{"formula": "Pt4ZnCuAl2", "sg": "Cmmm", "xc": "HSEsol", "Debye temperature Θ_D from the average sound velocity [K]": 348.2}
{"formula": "Sc2AlN3", "sg": "I4/mmm", "case": "+2% biaxial strain in the (001) plane", "xc": "MACE-MPA-0 (machine-learned potential)", "cell volume per atom [Å3/atom]": 11.0}
{"formula": "beta-Be3N2", "case": "+1.2% biaxial strain in the (0001) plane", "xc": "RS-DDH", "calculated smallest valence-to-conduction band gap at the same k-point [eV]": 6.643, "expt.": "Be3N2 (Ia-3): band gap = 3.8 eV (film, ellipsometry)"}
{"formula": "CuHg2GaTe3S", "sg": "Cm", "case": "+3.6% biaxial strain in the (001) plane", "xc": "N12", "total energy per atom referenced to zero strain [meV/atom]": 9.831, "average in-plane stress (σ_xx + σ_yy)/2 (tensile > 0) [GPa]": 1.517}
{"formula": "Cs6OTe2", "sg": "Fm-3m", "xc": "PBEsol", "single-crystal elastic constant C44 [GPa]": 9.05, "Poisson's ratio from the Hill-averaged bulk and shear moduli": 0.229, "polycrystalline longitudinal sound velocity [km/s]": 2.264, "v_t (polycrystal) [km/s]": 1.343, "Debye temperature Θ_D from the average sound velocity [K]": 128.7}
{"formula": "LaIr3Pt2", "sg": "P6/mmm", "xc": "r2SCAN", "D(E) averaged from about 0.2 eV below to about 0.2 eV above E_F [states/eV per atom]": 0.767, "polarization-averaged intraband plasma energy [eV]": 4.985, "intraband plasma frequency ω_p (E ∥ ab) [eV]": 4.925, "free-carrier plasma energy in the c direction [eV]": 5.103, "ρ_0λ averaged over transport directions [10⁻¹⁶ Ω m²]": 10.07, "ρλ perpendicular to the c-axis [10⁻¹⁶ Ω m²]": 10.22}
{"formula": "MgY2Se4", "sg": "R-3m", "xc": "rVV10", "ΔE_f [eV per atom]": -1.41}
{"formula": "MgGeSbAsO8", "sg": "Cm", "xc": "MACE-MPA-0 (machine-learned potential)", "bulk modulus B [GPa]": 70}